La4Ni2O9 [P2/c] by r²SCAN+U (remark: the magnetic order is undecided) → highest magnetic moment on any atom 1.48 μB, J<sub>s</sub> 0.12 T, energy gain of the FM state over the most stable alternative spin configuration 0.0 meV per magnetic atom
Zr2VCo [Pnma] by r²SCAN → highest magnetic moment on any atom 1.48 μB, J<sub>s</sub> 0.00 T, absolute value of the spin polarization at E<sub>F</sub> 0.00 %, energy gain of the FM state over the most stable alternative spin configuration -36 meV per magnetic atom
MnFe<sub>2</sub>O<sub>5</sub> [Pnnm] by r²SCAN+U → highest magnetic moment on any atom 3.77 μB, J<sub>s</sub> 0.35 T, energy gain of the FM state over the most stable alternative spin configuration -178 meV per magnetic atom
Nb<sub>6</sub>V<sub>3</sub>O<sub>11</sub> [P-3m1] by r²SCAN+U → highest magnetic moment on any atom 2.06 μB, J<sub>s</sub> 0.00 T, absolute value of the spin polarization at E<sub>F</sub> 0.00 %, energy gain of the FM state over the most stable alternative spin configuration -14 meV per magnetic atom
PbLuMn2Te8 [Amm2] by r²SCAN+rVV10 → highest magnetic moment on any atom 4.17 μB, J<sub>s</sub> 0.00 T, absolute value of the spin polarization at E<sub>F</sub> 0.00 %, energy gain of the FM state over the most stable alternative spin configuration -388 meV per magnetic atom
Cu<sub>5</sub>V<sub>2</sub>O<sub>8</sub> [P-1] by r²SCANh (remark: the magnetic order is undecided) → highest magnetic moment on any atom 0.65 μB, J<sub>s</sub> 0.06 T, energy gain of the FM state over the most stable alternative spin configuration 0.0 meV per magnetic atom
β-sodium ferrite by r²SCAN+U → highest magnetic moment on any atom 3.70 μB, J<sub>s</sub> 0.00 T, energy gain of the FM state over the most stable alternative spin configuration -282 meV per magnetic atom; vs experimental value: ordered moment 4.2 μB (β, for Fe, 290 K); NaFeO2 (R-3m): saturation moment per atom 1.25 μB (in a saturating field, pulsed-field magnetization to 25 T)
Cs<sub>2</sub>MnO<sub>2</sub> [Ibam] by r²SCAN+U → highest magnetic moment on any atom 3.94 μB, J<sub>s</sub> 0.00 T, energy gain of the FM state over the most stable alternative spin configuration -116 meV per magnetic atom
MnGe3O8 [Immm] by r²SCAN → highest magnetic moment on any atom 2.47 μB, J<sub>s</sub> 0.00 T, energy gain of the FM state over the most stable alternative spin configuration -9 meV per magnetic atom
Heusler YbPd<sub>2</sub>Pb by r²SCAN (remark: the magnetic order is undecided) → highest magnetic moment on any atom 0.38 μB, J<sub>s</sub> 0.00 T, absolute value of the spin polarization at E<sub>F</sub> 0.00 %
Mg3FeO4 [Pm-3m] by r²SCAN+U → highest magnetic moment on any atom 3.41 μB, J<sub>s</sub> 0.00 T, energy gain of the FM state over the most stable alternative spin configuration -87 meV per magnetic atom
MnPd<sub>3</sub> [P6<sub>3</sub>/mmc] by r²SCAN → highest magnetic moment on any atom 4.20 μB, J<sub>s</sub> 0.98 T, absolute value of the spin polarization at E<sub>F</sub> 68 %, energy gain of the FM state over the most stable alternative spin configuration 11 meV per magnetic atom; vs experimental value: MnPd3 (long-period Cu3Au-type superlattice, I4/mmm): ordered moment 4.1 μB (powder, for Mn, neutron diffraction)
Tl2V3O7 [P31c] by r²SCAN+U (remark: the magnetic order is undecided) → highest magnetic moment on any atom 0.74 μB, J<sub>s</sub> 0.18 T
UNiC<sub>2</sub> [P4/nmm] by r²SCAN → highest magnetic moment on any atom 1.01 μB, J<sub>s</sub> 0.47 T, absolute value of the spin polarization at E<sub>F</sub> 38 %, energy gain of the FM state over the most stable alternative spin configuration 19 meV per magnetic atom
NiW<sub>2</sub>O<sub>6</sub> [P4<sub>2</sub>/mnm] by r²SCAN+U → highest magnetic moment on any atom 1.67 μB, J<sub>s</sub> 0.00 T, energy gain of the FM state over the most stable alternative spin configuration -41 meV per magnetic atom
ScFe<sub>2</sub>Ga [I4/mmm] by r²SCAN → highest magnetic moment on any atom 2.75 μB, J<sub>s</sub> 0.00 T, absolute value of the spin polarization at E<sub>F</sub> 0.00 %, energy gain of the FM state over the most stable alternative spin configuration -64 meV per magnetic atom